DFT results

CoGa₂ (P4/mmm) was studied in GGA-PBEsol, where its volume equals 15 Å³ per atom.
A (100) slab of ScHfCu (P4/nmm) (7.8-Å-thick slab) was studied in rev-vdW-DF2 (remark: doubtful: it includes the strain energy of another functional's geometry), where its γ_surf equals 1.9 J/m2.
Within GGA-PBEsol, a (112̄0) slab of CaHgI₂ (R3̄m) (6.6-Å-thick slab) is found to have a γ_surf of 0.2 J/m2.
Zn substituting for Cu (next to 8 Cu) in beta1-Cu3Al (Fm-3m) (4.17% Zn) was studied in r²SCAN, where its a-axis lattice constant equals 5.793 Å, its average nearest-neighbor distance at the 8-coordinate dopant site equals 2.513 Å and its relative change in mean atomic volume equals 0.553 %.
Within EAM (force field), a (101̄0) slab of PtAg₅ (P6̄2m) (12.8-Å-thick slab) is found to have a γ_surf of 1.1 J/m2.
Within DFT-LDA, KTiO₆I (P312) is found to have an effective mass of electrons of 0.75 m_0.
Within GGA-PBEsol, O-site S (4-fold site) in Ba₂UCuO₆ (I4/m) (substitution level 1/18) (remark: doubtful: the moment doesn't fit the electron count, so bands are partly filled on this k-mesh) is found to have a total spin moment ms of the cell of 2.625 μB and a largest on-site spin moment of 0.517 μB.
A (101̄1) slab of YNi₆Ge₆ (P6/mmm) (3.8-Å-thick slab) was studied in r²SCAN, where its γ_surf equals 1.3 J/m2.
Within PET-OMat-S (machine-learned potential), CuBSSe (I2₁2₁2₁) is found to have a formation energy from the elements of -0.2 eV atom⁻¹.
D022 vanadium trialuminide was studied in rMS-RPBEl, where its electronic density of states near the Fermi level (within about 0.4 eV) equals 0.267 states/eV per atom.
Within GGA-PBEsol, N substituting for C in Ni6In2C (P4/mmm) (1 in 4) is found to have an electronic density of states near the Fermi level (within about 0.4 eV) of 0.673 states/eV per atom.
Within r2SCAN+D4+SOC, neutral Cu at an interstitial site in ordered In₀.₈Al₀.₂P₀.₂Sb₀.₈ (Cm) (30-atom cell, μi = μi(pure element)) (remark: doubtful: it includes the strain energy of another functional's geometry) is found to have a ΔEf of 1.7 eV.
Within PBEsol+DMFT, a (100) slab of TiNbO₄ (Pmma) (5.8-Å-thick slab) is found to have a largest long-lived d-shell local moment in the paramagnetic state of 0.093 μB, an instantaneous d-shell moment (maximum over sites) of 1.171 μB and a quasi-particle mass in units of the bare band mass of 1.023.
Within HSE06+D3(BJ), a 2D sheet of Sn₂PtS₅Se (Cm) (1L) (remark: doubtful: it includes the strain energy of another functional's geometry) is found to have a formation energy from the elements of -0.5 eV atom⁻¹.
NiSe (nickel selenide) (P6₃/m) was studied in GAM, where its electronic density of states near the Fermi level (within about 0.4 eV) equals 0.702 states/eV per atom.
The (100) surface of TiCoNiZn (I-4m2) (5.8 Å film) was studied in HSE (remark: doubtful: it includes the strain energy of another functional's geometry), where its γ_surf equals 2.4 J/m2.
Within r2SCAN+SOC, a (001) slab of Mg₂La₂Sb₂N (I4/mmm) (8.0-Å-thick slab) (remark: doubtful: it includes the strain energy of another functional's geometry) is found to have a γ_surf of 0.4 J/m2.
Within SCAN+rVV10, Zr2TiPt4Si4 (Immm) is found to have a volume of 16 Å³ per atom.
Within GW (G₀W₀@PBEsol), ScIn₄GaN₆ (P3) is found to have a computed largest gap near EF of 1.463 eV and a computed energy of the lowest unoccupied state relative to the highest occupied state of 1.463 eV.
The (001) surface of RuInO4 (P2/c) (10.4 Å film) was studied in PBEsol+DMFT (remark: not the ground state), where its computed electronic band gap equals 0.0 eV.
Se-site As (site 2 of 2) in W₃Se₂Te₄ (P3m1) (substitution level 1/8) was studied in r²SCAN (remark: doubtful: the moment doesn't fit the electron count, so bands are partly filled on this k-mesh), where its total spin moment ms of the cell equals 0.682 μB and its largest on-site spin moment equals 0.077 μB.
Within GGA-PBEsol, a (110) slab of ordered HgS₀.₅Se₀.₅ (I4̄2d) (10.6-Å-thick slab) is found to have an ionization potential of 5.4 eV.
Within GGA-PBEsol, Ba-site Sr in BaZnIn₄ (P2₁/m) (substitution level 1/4) is found to have a substitutional energy of 0.2 eV.
Within SevenNet-0 (machine-learned potential), ordered Ca₅N₂Se₀.₅S₁.₅ (P1) is found to have a volume of 21 Å³ per atom.
Neutral W on the Pt site (site 4 of 5) in WRhPt₁₄ (P4/mmm) (32-atom simulation cell) was studied in GGA-PBEsol, where its electronic density of states near the Fermi level (within about 0.4 eV) equals 1.035 states/eV per atom.
SrMoNiP2 (I-4m2) was studied in MS-B86bl, where its electronic density of states near the Fermi level (within about 0.4 eV) equals 0.485 states/eV per atom.
Within AM05, a (001) slab of ZnVO₃ (Pnma) (5.0-Å-thick slab) (remark: doubtful: it includes the strain energy of another functional's geometry) is found to have a γ_surf of 1.2 J/m2.
In the lab, BaGe3 (I4/mmm) shows a Debye temperature of 266 K (polycrystal, calorimetric, normal-state heat capacity). Within r²SCAN, BaGe3 (I4/mmm) is found to have an elastic tensor component C33 of 110.7 GPa, an elastic tensor component C44 of 34.48 GPa, a Poisson's ratio (Hill) of 0.227, a longitudinal wave velocity of the polycrystalline aggregate of 3.947 km s⁻¹, a polycrystalline transverse sound velocity of 2.346 km s⁻¹ and a Debye temperature from elastic constants of 266.2 K.
Ta-site Ti in CrB-type tantalum monoboride (substitution level 1/14) was studied in BEEF-vdW (remark: doubtful: it includes the strain energy of another functional's geometry), where its substitutional energy equals -0.4 eV.
In the lab, undoped YTaO4 (C2/c) shows an optical gap of 5.0 eV (single crystal, absorption edge from Tauc plots of polarized transmittance). Y-site K in M-yttrium tantalate (C2/c) (substitution level 1/8) was studied in optB88-vdW, where its computed largest gap near EF equals 3.335 eV and its computed energy of the lowest unoccupied state relative to the highest occupied state equals 0.434 eV.
Within HSE12, Pd-site Li (site 1 of 3) in Ba₄Pd₃Cu (Pmm2) (substitution level 1/12) is found to have an electronic density of states near the Fermi level (within about 0.4 eV) of 0.429 states/eV per atom.
Within HSE, Se-site S in NiSeO₄ (nickel selenate) (Cmcm) (substitution level 1/6) is found to have a computed largest gap near EF of 4.207 eV, a computed energy of the lowest unoccupied state relative to the highest occupied state of 4.207 eV, a total spin moment ms of the cell of 12 μB and a largest on-site spin moment of 1.761 μB.